Compound & Space group & System & experimental value & Functional & Remark & Result \\
\hline
Ruddlesden-Popper Sr₂TiO₄ & I4/mmm, #139 & +1.5% [110]/[001] shear strain & - & SCAN & doubtful & orientationally averaged effective hole mass (harmonic average) 1.500 mₑ \\
ZnGe₂O₅ & P-1, #2 & - & - & r2SCAN & - & CBM effective mass 0.27 mₑ \\
PdAg₂O & Cmcm, #63 & - & - & r2SCAN & - & mean atomic volume 14.8 Å³/atom \\
C₂H₆N₄Se₂ & P2₁/c, #14 & +1.5% isotropic strain within the (001) plane & - & HSE06+D3(BJ) & - & CBM effective mass 2.57 mₑ \\
Nb2NiAl3 & P63/mmc & -2.4% biaxial strain in the (10-10) plane & - & MACE-MPA-0 (machine-learned potential) & - & mean atomic volume 14.6 Å³/atom \\
Ag2CuInS4 & Aem2 & - & - & PET-OMat-S (machine-learned potential) & - & v_t (polycrystal) 1.460 km s⁻¹; Debye temperature from elastic constants 174.8 K \\
Sc2FeCo & P4/mmm & - & - & SCAN & - & total magnetic moment per atom 0.42 μB per atom \\
LaCoSn₆ & P4/mmm, #123 & under 0.5 GPa pressure & - & r2SCAN & - & electronic DOS in a window of about ±0.2 eV centered on the Fermi energy 0.779 states/eV per atom \\
HfNi₆Ge₆ & P6/mmm, #191 & - & - & PET-OMat-S (machine-learned potential) & - & bulk modulus 145 GPa \\
MgAgHg2Te4 & Ama2 & - & - & PBEsol & without LO-TO splitting & highest-frequency Γ mode without LO–TO splitting 247 cm^-1 \\
WGaI₆ & F-43m, #216 & - & - & WC & - & electronic DOS in a window of about ±0.2 eV centered on the Fermi energy 0.778 states/eV per atom \\
Na₂MnTeO₆ & R3, #146 & AFM, alternating (10-10) planes & - & r2SCAN & - & largest on-site spin moment 2.821 μB; energy relative to the FM-initialized state -1.77 meV per Mn atom \\
ZrTiSe₄ & P2/m, #10 & uniaxial strain ε = -3% along [010] & - & HSE06+D3(BJ) & - & theoretical electronic band gap 0.00 eV \\
TiTe & I4₁md, #109 & - & TiTe (P63/mmc): volume 20.34 Å³/atom (diffraction) & PBEsol & - & mean atomic volume 20.3 Å³/atom \\
Ga₄Al₃As₇ & C2, #5 & C2 atomic arrangement with 48% mixed pairs & - & LDA & - & theoretical electronic band gap 1.14 eV \\
YBiO₄ & I4₁/amd, #141 & - & - & r2SCAN & - & ΔH_f -2.05 eV/atom \\
Mg4Sn3 & Immm & +5.4% shear strain between [100] and [010] & - & TASK & - & theoretical electronic band gap 0.00 eV \\
Zr₄Ru & R-3m, #166 & lattice parameters set to Ti₄Ru values & - & PBEsol+SOC & - & electronic DOS in a window of about ±0.2 eV centered on the Fermi energy 0.689 states/eV per atom \\
TlInSn2Bi2 & P1 & - & - & PBEsol & - & mean atomic volume 28.4 Å³/atom \\
Nb₃Mo₃PbGe & R3, #146 & uniaxial strain ε = +3% along [0001] & - & HSE06 & - & theoretical electronic band gap 0.00 eV \\
Mo₃Se₄Te₂ & P-6m2, #187 & - & - & r2SCAN+D3(BJ) & - & theoretical direct band gap 0.694 eV \\
Sc₄PdPt₂Ga & R-3m, #166 & - & - & HSE12s & - & electronic DOS in a window of about ±0.2 eV centered on the Fermi energy 0.473 states/eV per atom \\
CdFeRh₄Al₂ & P4/mmm, #123 & - & - & MACE-MPA-0 (machine-learned potential) & - & elastic constant C44 97.82 GPa; Poisson's ratio (Voigt–Reuss–Hill average) 0.321; isotropic aggregate V_P 5.596 km s⁻¹; v_t (polycrystal) 2.871 km s⁻¹; Debye temperature from elastic constants 393.1 K \\
MgCdZn₂O₄ & I-42m, #121 & - & - & r2SCAN & - & theoretical electronic band gap 1.32 eV \\